With vdW-DF-cx, we obtain for Pd2Pb in P63/mmc (+2% biaxial strain in the (0001) plane) (remark: doubtful: the average over energy may be far from the value at the Fermi level itself, and can even change the other way) a density of states within about 0.2 eV of the Fermi energy of 0.541 states/eV per atom.
Calculations on AlGa4As3Sb2 in Imm2 with GGA-PBEsol yield an average volume per atom of 25.0 Å^3/atom.
With rVV10, we obtain for ReSnS4 in C2/m (2 GPa) a net spin moment of 0.00 μ_B/atom.
Calculations on FePt6Ni in P4/mmm (+3% biaxial strain in the (001) plane) with EAM (force field) yield a strain energy of 17.46 meV atom⁻¹ and a ⟨σ∥⟩ (tension positive) of 6.259 GPa.
With BEEF-vdW, we obtain for ZrCo6Si4 in P-6m2 a density of states within about 0.4 eV of the Fermi energy of 0.651 states/eV per atom.
Calculations on TiPd2Al in P63/mmc with GGA-PBEsol yield a formation enthalpy of -0.69 eV/atom.
As measured, TiRh (phase not stated) has a formation enthalpy of -143 kJ/mol (calorimetry at 1400 K, high-temperature mixing calorimetry). With vdW-DF3-opt2, we obtain for TiRh in P4/mmm a formation enthalpy of -0.76 eV/atom.
Calculations on RhCo4Ir3 in P4mm (4.5 GPa) with GGA-PBEsol yield a density of states within about 0.2 eV of the Fermi energy of 1.251 states/eV per atom, a spin polarisation near the Fermi level of -13.15 % and a max. atomic spin moment ms of 1.637 Bohr magnetons.
Calculations on Zn2Ge in Fm-3m with LDA+SOC yield a density of states within about 0.2 eV of the Fermi energy of 0.220 states/eV per atom and an average Fermi velocity of 10.31 10⁵ m/s.
As measured, CoCr2O4 (Fd-3m) has a volume of 10.34 Å³/atom (diffraction). With rigid-ion Morse (force field), we obtain for spinel CoCr2O4 in Fd-3m (remark: not the ground state) an average volume per atom of 10.5 Å^3/atom.
Calculations on Ag2I4BrCl in Pm with r²SCAN yield an average volume per atom of 35.9 Å^3/atom.
Calculations on Cu5AgMo2Ti2 in P4mm with r²SCAN yield a net spin moment of 0.07 μ_B/atom.
With N12, we obtain for CsLaSTe in R3m an average volume per atom of 36.7 Å^3/atom.
Calculations on Pd2TeSe3 in Pc ((010) in-plane biaxial strain of -1.5%) with rev-vdW-DF2 yield a density of states within about 0.4 eV of the Fermi energy of 0.578 states/eV per atom, a strain energy of 2.511 meV atom⁻¹ and a ⟨σ∥⟩ (tension positive) of -1.222 GPa.
Calculations on SnGePb4 in Cm with r²SCAN yield a density of states within about 0.2 eV of the Fermi energy of 0.201 states/eV per atom.
With GGA-PBEsol, we obtain for InGa3PSb3 in Amm2 a compression modulus of 54 GPa.
With revPBE0, we obtain for NiN4H6O4 in C2/m (2 GPa) a calculated Eg of 4.38 eV.
Calculations on VMo3S7Se in Cm with MGGAC yield a density of states within about 0.4 eV of the Fermi energy of 0.278 states/eV per atom.
Calculations on Ag2SrGeS2Se2 in P1 ((010) in-plane biaxial strain of -3%) with MACE-MPA-0 (machine-learned potential) yield a strain energy of 7.162 meV atom⁻¹ and a ⟨σ∥⟩ (tension positive) of -1.362 GPa.
With HSE, we obtain for NbTaO5 in Pm a calculated direct gap Eg,dir of 3.617 eV.
With GGA-PBEsol, we obtain for L12 uranium trialuminide (+2.25% axial strain in the [001] direction) (remark: not the ground state) a density of states within about 0.2 eV of the Fermi energy of 1.446 states/eV per atom, a spin polarisation near the Fermi level of 49.90 %, a max. atomic spin moment ms of 1.768 Bohr magnetons, a strain energy of 4.327 meV atom⁻¹ and a σ (uniaxial, tension positive) of 3.196 GPa.
Calculations on CuCo4Se8 in F-43m (-1.2% axial strain in the [001] direction) with PET-OMat-S (machine-learned potential) yield an average volume per atom of 18.9 Å^3/atom.
Calculations on Cu3Pd5 in P4/mmm (at the lattice parameters of Au5Cu3) with GGA-PBEsol yield a compression modulus of 103 GPa.
Calculations on Rb2GeBr2I2 in I4/mmm with r²SCAN yield an average volume per atom of 39.6 Å^3/atom.